r²SCAN gives KCd4Bi3 (space group P4/mmm) a density of 7.116 g/cm³, an average nearest-neighbor distance ⟨d_NN⟩ of 3.105 angstrom, a unit cell dimension a of 4.794 angstrom, a lattice constant c of 11.33 angstrom and an average distance from the K site to its 20 nearest neighbors of 4.293 angstrom.
HSE06 predicts that Sn3HfO8 (space group P422, no. 89) has a density of 8.320 g/cm³, an average nearest-neighbor distance ⟨d_NN⟩ of 2.026 angstrom, a unit cell dimension a of 5.136 angstrom, a lattice constant c of 5.013 angstrom and an average distance from the Sn site to the atoms in its nearest-neighbour shell of 2.096 angstrom.
r²SCAN gives AlGa6Mg (space group P4/mmm, no. 123) (at 2.5 gigapascals) a density of 5.797 g/cm³ and a dilatation ΔV/V of -3.621 %.
r²SCAN gives CrNa3Br6 (space group P-31c, no. 163) a density of 3.472 g/cm³, an average nearest-neighbor distance ⟨d_NN⟩ of 2.652 angstrom, a unit cell dimension a of 7.210 angstrom, a lattice constant c of 12.76 angstrom and an average distance from the Br site to the atoms in its nearest-neighbour shell of 2.535 angstrom.
GGA-PBEsol predicts that Pb3Ca (space group Pm-3m, no. 221) (-1% (001) biaxial strain) has a density of 9.611 g/cm³, an average nearest-neighbor distance ⟨d_NN⟩ of 3.407 angstrom, a d_min(Pb–first shell) of 3.407 angstrom, a longest center-to-vertex distance in the Pb coordination polyhedron of 3.445 angstrom and a strain perpendicular to the (001) plane of 1.219 %.
Measurements on CdBa2Se3 (Pnma) find a = 9.225, b = 4.482, c = 17.871 Å (on the paper's own axes). r²SCAN gives CdBa2Se3 (space group Pnma, no. 62) a density of 5.444 g/cm³, an average nearest-neighbor distance ⟨d_NN⟩ of 2.870 angstrom, a unit cell dimension a of 9.318 angstrom, a cell length b of 4.526 angstrom, a lattice constant c of 18.05 angstrom and an average distance from the Se site to the atoms in its nearest-neighbour shell of 2.670 angstrom.
r²SCAN predicts that Nb5Ti2 (space group C2/m, no. 12) has a density of 7.493 g/cm³, an average nearest-neighbor distance ⟨d_NN⟩ of 2.746 angstrom, a unit cell dimension a of 10.14 angstrom, a cell length b of 3.308 angstrom, a lattice constant c of 7.541 angstrom and a conventional unit-cell parameter β of 101.0 °.
Experimentally, Cu2O (cubic, Pn-3m) has a density of 6 g/cm³ (298 K). GGA-PBEsol gives Cu2O (space group P4_2/mnm, no. 136) a density of 7.140 g/cm³, an average nearest-neighbor distance ⟨d_NN⟩ of 1.918 angstrom, a unit cell dimension a of 4.921 angstrom, a lattice constant c of 2.749 angstrom and an average distance from the Cu site to its 3 nearest neighbors of 2.026 angstrom.
HSE06 gives Ba2Ca2PBiS (space group I4mm, no. 107) a density of 4.410 g/cm³, an average nearest-neighbor distance ⟨d_NN⟩ of 2.969 angstrom, a unit cell dimension a of 5.182 angstrom, a lattice constant c of 17.58 angstrom and an average distance from the P site to its 9 nearest neighbors of 3.518 angstrom.
GGA-PBEsol gives Sn2Te (space group Cmcm, no. 63) a density of 7.408 g/cm³, an average nearest-neighbor distance ⟨d_NN⟩ of 3.158 angstrom, a unit cell dimension a of 3.841 angstrom, a cell length b of 16.06 angstrom, a lattice constant c of 5.307 angstrom and an average distance from the Sn site to its 10 nearest neighbors of 3.347 angstrom.
r2SCAN+D3(BJ) gives C14H4Se12 (space group P-1) a density of 3.600 g/cm³, an average nearest-neighbor distance ⟨d_NN⟩ of 1.494 angstrom, a unit cell dimension a of 6.446 angstrom, a cell length b of 6.580 angstrom, a lattice constant c of 12.86 angstrom and an average distance from the Se site to its 2 nearest neighbors of 1.901 angstrom.
In the lab, GaSe (hexagonal, layered) shows a density of 5.03 g/cm³. r²SCAN gives GaSe (space group F-43m, no. 216) a density of 4.341 g/cm³, an average nearest-neighbor distance ⟨d_NN⟩ of 2.644 angstrom, a unit cell dimension a of 6.105 angstrom and a shortest interatomic distance involving Ga of 2.644 angstrom.
r²SCAN predicts that AlZr3Te (space group Cmcm, no. 63) has a density of 5.803 g/cm³, an average nearest-neighbor distance ⟨d_NN⟩ of 2.851 angstrom, a unit cell dimension a of 4.112 angstrom, a cell length b of 13.48 angstrom, a lattice constant c of 8.844 angstrom and an average distance from the Te site to its 6 nearest neighbors of 2.972 angstrom.
In experiments on ZrCs2I6 (Fm-3m), a = 11.613 Å (K2PtCl6 type). GGA-PBEsol predicts that vacancy-ordered double perovskite ZrCs2I6 has a density of 4.848 g/cm³, an average nearest-neighbor distance ⟨d_NN⟩ of 3.119 angstrom, a unit cell dimension a of 11.53 angstrom and an average distance from the Zr site to its 6 nearest neighbors of 2.846 angstrom.
r²SCAN predicts that TaTiW4 (space group C2/m) has a density of 16.40 g/cm³, an average nearest-neighbor distance ⟨d_NN⟩ of 2.730 angstrom, a unit cell dimension a of 10.17 angstrom, a cell length b of 3.179 angstrom, a lattice constant c of 6.354 angstrom and a conventional unit-cell parameter β of 108.2 °.
r²SCAN gives PbSi8C (space group R3m, no. 160) a density of 3.740 g/cm³, an average nearest-neighbor distance ⟨d_NN⟩ of 2.254 angstrom, a unit cell dimension a of 3.800 angstrom, a lattice constant c of 47.28 angstrom and an average distance from the Pb site to its 4 nearest neighbors of 2.573 angstrom.